We ran GGA-PBEsol on an As-on-Zn substitution (As_Zn) (site 1 of 2) in Zn₃Ta₂O₈ (space group #15) (1 of 6 replaced) and found that its calculated width of the largest electronic gap close to EF is 2.239 eV and its calculated HOMO-LUMO energy gap ΔEHL is 0.174 eV. Experimentally, undoped Zn3Ta2O8 (C2/c) has a band gap of 4.5 eV (powder, UV-Vis diffuse reflectance).